Simulation summary

Crystal & Symmetry & System & Theory & Result & experiment \\
\hline
Ca2PbI6 & R-3m & - & r2SCAN shifted to the HSE06 gap + SOC & refractive index in the long-wavelength limit 2.18; electronic part of the relative permittivity (ε$_{el}$) 4.73; optical constant n at 589 nm 2.35; optical anisotropy Δn in the long-wavelength limit 0.041; optical anisotropy Δn (589 nm) 0.098; direct optical absorption onset E$_{onset}$ at 1 μm⁻¹ 2.40 eV & - \\
Ho$_{2}$Te$_{4}$O$_{11}$ & No. 15 & - & r²SCAN & number of electrons in occupied 2p states per O atom 5.0; DOS-weighted average of E − E$_{VBM}$ over occupied O 2p states -2.66 eV & - \\
ScHfZr2N & P4/mmm & - & r²SCAN & number of electrons in occupied 2p states per N atom 4.1; occupied N 2p band centre relative to E$_{F}$ -4.67 eV & - \\
Tl$_{5}$Zr$_{2}$F$_{13}$ & No. 12 & - & r²SCAN & average atomic basin volume of thallium from Bader analysis 30.3 Å3; average atomic basin volume of zirconium from Bader analysis 9.8 Å3; average atomic basin volume of fluorine from Bader analysis 15.3 Å3 & - \\
CeZnSbO & No. 129 & - & r²SCAN & number of electrons in occupied 5d states per Ce atom 1.4; occupied Ce 5d band centre relative to E$_{F}$ -4.84 eV; number of electrons in occupied 4f states per Ce atom 1.2; occupied Ce 4f band centre relative to E$_{F}$ -0.58 eV; number of electrons in occupied 3d states per Zn atom 10; occupied Zn 3d band centre relative to E$_{F}$ -8.11 eV & - \\
Pd$_{8}$Al & No. 139 & - & r²SCAN & imaginary dielectric function ε$_{2}$ (interband only) at 3 eV 9.6; imaginary dielectric function ε$_{2}$ (interband only) at 5 eV 5.3 & - \\
Fe6AlGe & P4/mmm & - & r²SCAN & perceptual lightness L* 78; a* 2; b* (CIELAB color) 2; chroma (C*$_{ab}$) 3 & - \\
Ba$_{6}$In$_{2}$N & No. 225 & - & r²SCAN & ω$_{p}$ 2.06 eV; root-mean-square Fermi velocity 3.29 ×10⁵ m/s; bulk resistivity × electron mean free path 41.5 ×10⁻¹⁶ Ω m²; spin polarization P of the electric current -54 % & - \\
SrZn$_{2}$P$_{2}$ & No. 139 & - & HSE06 & theoretical E$_{g}$ (direct) 1.36 eV; theoretical electronic band gap E$_{g}$ with SOC included 0.93 eV & SrZn2P2 (P-3m1): smallest direct gap = 1.89 eV (powder, diffuse reflectance), optical gap = 1.7 eV (an indirect gap, at an unstated temperature, from a diffuse-reflectance Tauc plot, on a powder) \\
Ba4LaTiNb3O15 & P3m1 & - & HSE06 & theoretical electronic band gap 4.2 eV & - \\
TaNb$_{2}$Ir & No. 40 & - & r²SCAN & ω$_{p}$ 3.97 eV; root-mean-square Fermi velocity 4.89 ×10⁵ m/s; bulk resistivity × electron mean free path 16.0 ×10⁻¹⁶ Ω m²; minimum plasma frequency 3.95 eV; ω$_{p}$,max 4.00 eV; ρλ product along the best axis 15.9 ×10⁻¹⁶ Ω m² & - \\
Ti$_{2}$Ni$_{2}$Rh$_{2}$GaAl & No. 115 & - & r²SCAN & number of electrons in occupied 3d states per Ti atom 2.8; occupied Ti 3d band centre relative to E$_{F}$ -2.65 eV; number of electrons in occupied 3d states per Ni atom 8.8; occupied Ni 3d band centre relative to E$_{F}$ -2.40 eV; number of electrons in occupied 4d states per Rh atom 8.3; occupied Rh 4d band centre relative to E$_{F}$ -3.42 eV & - \\
MgV$_{4}$O$_{4}$(PO$_{4}$)$_{4}$ & No. 2 & - & r2SCAN+U & shear modulus G 70.4 GPa; Young's modulus of elasticity 173 GPa; Poisson's ratio 0.23; D$_{calc}$ 3.40 g/cc; hydrostatic bulk modulus 102 GPa; A^U 0.38 & - \\
TiBiSb & No. 46 & - & r²SCAN & average atomic basin volume of titanium from Bader analysis 12.5 Å3; average atomic basin volume of bismuth from Bader analysis 28.1 Å3; average atomic basin volume of antimony from Bader analysis 28.3 Å3 & - \\
EuTiSbO6 & No. 149 & 151Eu Mössbauer spectroscopy & r²SCAN & Eu isomer shift relative to EuF$_{3}$ 1.4 mm/s & - \\
K$_{2}$PdP$_{2}$ & No. 63 & - & r2SCAN+rVV10 & average atomic basin volume of potassium from Bader analysis 22.2 Å3; average atomic basin volume of palladium from Bader analysis 21.3 Å3; average atomic basin volume of phosphorus from Bader analysis 31.4 Å3 & - \\